DFT results

At the r2SCAN+D3(BJ) level, a 2D sheet of monoclinic HfSSe [C2/m] (3L) shows an ionization potential (IP) of 6.1 eV. According to vdW-DF, the (010) surface of GeSnO4 [Cmmm] (13.3 Å film) has an ionization potential (IP) of 7.5 eV. According to PBE, the zinc blende ZnO (110) surface (9.8 Å thick layer) has an ionization potential (IP) of 6.0 eV. Measurements on ZnO (P63mc) find an ionisation energy of 7.4 eV. At the HSE06@PBE level, the rhombohedral BiTlSeTe (11$\bar{2}$0) surface [R3m] (4.4 Å thick layer) shows an ionization potential (IP) of 5.1 eV. At the PBEsol level, the (010) surface of Cd2SnO4 [Pbam] (9.9 Å film) shows an ionization potential (IP) of 6.0 eV. According to r²SCAN, the α-cristobalite GeO$_{2}$ (001) surface (12.6 Å thick layer) has an ionization potential (IP) of 8.3 eV. According to PBEsol, a slab model of the (110) surface of SnTiS$_{4}$ (slab thickness of about 8 Å, surface indexed in the ordered cell) has an ionization potential (IP) of 6.1 eV. According to PBE, the monoclinic Al$_{6}$As$_{4}$SbP (010) surface [Cm] (18.4 Å thick layer) has an ionization potential (IP) of 5.2 eV. According to HSE06@PBE, the rhombohedral ordered AlAs$_{0.5}$Sb$_{0.5}$ (11$\bar{2}$0) surface [R3m] (6.3 Å thick layer) has an ionization potential (IP) of 5.4 eV. According to rev-vdW-DF2, a 2D sheet of rhombohedral GeSb$_{2}$Se$_{4}$ [R3m] (1L nanosheet) (remark: doubtful) has an ionization potential (IP) of 5.0 eV. According to revPBE+U, the zinc blende CuBr (110) surface (11.8 Å thick layer) (remark: doubtful: the cells may differ in a second way, such as a distortion that only some of them made, so their differences needn't come from the stated change) has an ionization potential (IP) of 5.7 eV. According to PBE, the ferroelectric NbLiO$_{3}$ (11$\bar{2}$0) surface (10.3 Å thick layer) has an ionization potential (IP) of 6.9 eV. At the PBE+D3(BJ) level, the orthorhombic AlGaInSb$_{3}$ (010) surface [Imm2] (4.4 Å thick layer) shows an ionization potential (IP) of 4.8 eV. At the HSEsol level, the cubic GaAs (110) surface (12.1 Å thick layer) shows an ionization potential (IP) of 5.4 eV. In the lab, the (110) surface of GaAs (F-43m) shows an ionisation energy of 5.56 eV (single crystal, (110) face, cleaved surface, photoelectric yield). At the rSCAN level, the (111) surface of diamond cubic Si [Fd-3m] (9.4 Å film, hydrogen-capped) shows an ionization potential (IP) of 5.0 eV. According to PBEsol, the orthorhombic HfO$_{2}$ (100) surface [Pca2$_{1}$] (7.8 Å thick layer) has an ionization potential (IP) of 7.2 eV. At the PBEsol level, the (100) surface of Al2B3N5 [C2] (6.3 Å film) shows an ionization potential (IP) of 5.8 eV. At the PBEsol level, the monoclinic ordered In$_{0.25}$Ga$_{0.75}$As (010) surface [Cm] (6.2 Å thick layer) shows an ionization potential (IP) of 5.2 eV. At the HSE06 level, the (10-10) surface of cinnabar-type HgSe [P3121] (13.5 Å film) shows an ionization potential (IP) of 6.1 eV. Experiment gives HgSe (F-43m) an ionisation energy of 5.8 eV (photoelectric threshold). At the r²SCAN level, the rhombohedral Al$_{2}$O$_{3}$ (11$\bar{2}$0) surface [R3m] (6.0 Å thick layer) shows an ionization potential (IP) of 6.9 eV. At the r²SCAN level, the (100) surface of ZrO2 [P42/nmc] (5.4 Å film) shows an ionization potential (IP) of 5.0 eV. According to HSE06, a 2D sheet of monoclinic Bi$_{2}$Sb$_{2}$SeTe$_{5}$ [Pm] (1L nanosheet) (remark: doubtful) has an ionization potential (IP) of 5.5 eV. According to PBE+D3(BJ), a 2D sheet of trigonal SiSSe [P3m1] (1L nanosheet) (remark: doubtful) has an ionization potential (IP) of 5.9 eV. According to LDA, a 2D sheet of alpha-GeS (2L) has an ionization potential (IP) of 5.3 eV. Measurements on GeS (orthorhombic (GeS-type, Pnma)) find an ionisation energy of 5.7 eV (photoemission). At the PBE+D3(BJ) level, the trigonal Cd$_{2}$PCl (11$\bar{2}$0) surface [P3m1] (4.3 Å thick layer) shows an ionization potential (IP) of 5.7 eV. At the RPBE level, the WZ AlAs (11$\bar{2}$0) surface (4.0 Å thick layer) shows an ionization potential (IP) of 5.5 eV. Experimentally, AlAs (F-43m) has an ionisation energy of 6 eV. At the LDA level, a 2D sheet of monoclinic MoW$_{3}$S$_{7}$Te [Cm] (1L nanosheet) (remark: doubtful) shows an ionization potential (IP) of 5.5 eV. At the r2SCAN+rVV10 level, a 2D sheet of 4H-CdI$_{2}$ (3L) shows an ionization potential (IP) of 6.6 eV. At the HSE06@PBE level, the rock salt LiCl (001) surface [Fm$\bar{3}$m] (12.8 Å thick layer) shows an ionization potential (IP) of 8.0 eV. According to PBE, the (11-20) surface of NaHFCl [R3m] (4.1 Å film) has an ionization potential (IP) of 7.5 eV. At the PBE level, the monoclinic TaLuO$_{4}$ (001) surface [P2/c] (7.9 Å thick layer) shows an ionization potential (IP) of 6.3 eV. According to PBE, the (11-20) surface of CdSiNSb [P3m1] (5.9 Å film) has an ionization potential (IP) of 4.8 eV.